First-principles data

formula; space group; system; method; remark; result; measured
ordered Ge₀.₂₅Si₀.₇₅; P3m1; neutral Si_{Ge} defect, 36-atom cell; GFN1-xTB (tight binding); -; "calculated largest energy gap near the Fermi level 0.403 eV; calculated energy gap between occupied and unoccupied states 0.403 eV"; -
YSc₂InN₄; P2/m; O_{N} defect (next to 1 In, 3 Sc and 2 Y), 25% O; WC; -; "calculated largest energy gap near the Fermi level 1.016 eV; calculated energy gap between occupied and unoccupied states 0.000 eV"; -
SrH2; Fm-3m; Ag substituting for Sr, 1 in 16; LDA; -; "calculated largest energy gap near the Fermi level 0.964 eV; calculated energy gap between occupied and unoccupied states 0.000 eV"; -
TiSn2S4Se2; P-3m1; -; PBE+D3(BJ); -; "calculated largest energy gap near the Fermi level 0.258 eV; calculated energy gap between occupied and unoccupied states 0.258 eV"; -
H₄NF; P6₃mc; C_{N} defect, 1 in 6; PBEsol0; doubtful; calculated largest energy gap near the Fermi level 4.362 eV; -
ordered Mg₀.₅Zn₀.₅Te; P3m1; P_{Te} defect (next to 3 Mg and 1 Zn), 1 in 18; PBEsol; -; "calculated largest energy gap near the Fermi level 1.296 eV; calculated energy gap between occupied and unoccupied states 0.000 eV"; -
HfSSe; -; Cl_{S} defect in a sheet, 1 in 12; PBE; -; "calculated largest energy gap near the Fermi level 0.947 eV; calculated energy gap between occupied and unoccupied states 0.000 eV"; -
In₂ScGaO₆; R3; Sn_{Ga} defect, 1 in 4; r2SCAN; -; "calculated largest energy gap near the Fermi level 2.806 eV; calculated energy gap between occupied and unoccupied states 0.000 eV"; -
Sc₃In₂AlN₆; P3m1; -; HSE06; -; "calculated largest energy gap near the Fermi level 2.576 eV; calculated energy gap between occupied and unoccupied states 2.576 eV"; -
AgCuS; Cmcm; -; LAK; -; "calculated largest energy gap near the Fermi level 0.583 eV; calculated energy gap between occupied and unoccupied states 0.583 eV"; AgCuS (room-temperature orthorhombic (beta), Cmc21): band gap = 0.9 eV (optical diffuse reflectance)
Zn2Sn3O8; P63mc; Al substituting for Zn (4-fold site), 1 in 4; SCAN; -; "calculated largest energy gap near the Fermi level 1.645 eV; calculated energy gap between occupied and unoccupied states 0.000 eV"; -
ordered WS₀.₅Se₁.₅; P3m1; P_{S} defect, 1 in 4; rVV10; -; "calculated largest energy gap near the Fermi level 0.521 eV; calculated energy gap between occupied and unoccupied states 0.000 eV"; -
Li4BaP2; I41/amd; neutral P interstitial, 28-atom cell; PBEsol; -; "calculated largest energy gap near the Fermi level 0.495 eV; calculated energy gap between occupied and unoccupied states 0.000 eV"; -
GeSi₂N₄; Pm; -; HSEsol; -; "calculated largest energy gap near the Fermi level 5.195 eV; calculated energy gap between occupied and unoccupied states 5.195 eV"; -
MgZn₂O₃; P2/m; -; HSE06; -; "calculated largest energy gap near the Fermi level 3.043 eV; calculated energy gap between occupied and unoccupied states 3.043 eV"; MgZn2O3 (alloy, P63mc): band gap = 3.99 eV (film, optical transmission)
In2SeS; P-6m2; Sb substituting for Se, 12.5% Sb; PBE+D3(BJ); doubtful: the moment doesn't fit the electron count, so bands are partly filled on this k-mesh; calculated largest energy gap near the Fermi level 0.209 eV; -
Sn3SeTe2; P-3m1; neutral Te vacancy, 24-atom cell; r2SCAN; -; "calculated largest energy gap near the Fermi level 0.405 eV; calculated energy gap between occupied and unoccupied states 0.405 eV"; -
ordered Si₀.₅Ge₀.₅; P1; -; LDA; -; "calculated largest energy gap near the Fermi level 0.555 eV; calculated energy gap between occupied and unoccupied states 0.555 eV"; Si0.5Ge0.5 (alloy, amorphous): optical gap = 1.43 eV (film, hydrogenated a-Si,Ge:H, about 50 at.% Ge, magnetron sputtered, Tauc plot)
ordered Mg₀.₅Zn₀.₅O; R3̄m; F_{O} defect, 1 in 14; LDA; -; "calculated largest energy gap near the Fermi level 2.015 eV; calculated energy gap between occupied and unoccupied states 0.000 eV"; Mg0.5Zn0.5O (alloy, P63mc): band gap = 4.5 eV (film)
ordered KTa₀.₅Nb₀.₅O₃; P4/mmm; -; PBE0; -; "calculated largest energy gap near the Fermi level 3.811 eV; calculated energy gap between occupied and unoccupied states 3.811 eV"; KTa0.5Nb0.5O3 (alloy): band gap = 3.6 eV
Ga2InN3; P-3m1; neutral O interstitial, 24-atom cell; HSE06@PBE; -; "calculated largest energy gap near the Fermi level 1.786 eV; calculated energy gap between occupied and unoccupied states 1.786 eV"; -
ZnN₄H₈Br₂; C2/m; -; HSE06@PBE; -; "calculated largest energy gap near the Fermi level 5.703 eV; calculated energy gap between occupied and unoccupied states 5.703 eV"; -
Al₂Se₃; Cc; -; HSE06@PBE; -; "calculated largest energy gap near the Fermi level 2.846 eV; calculated energy gap between occupied and unoccupied states 2.846 eV"; band gap = 3.1 eV (α, monoclinic)
GaSBr; -; 2D sheet; HSE06; -; "calculated largest energy gap near the Fermi level 2.369 eV; calculated energy gap between occupied and unoccupied states 2.369 eV"; -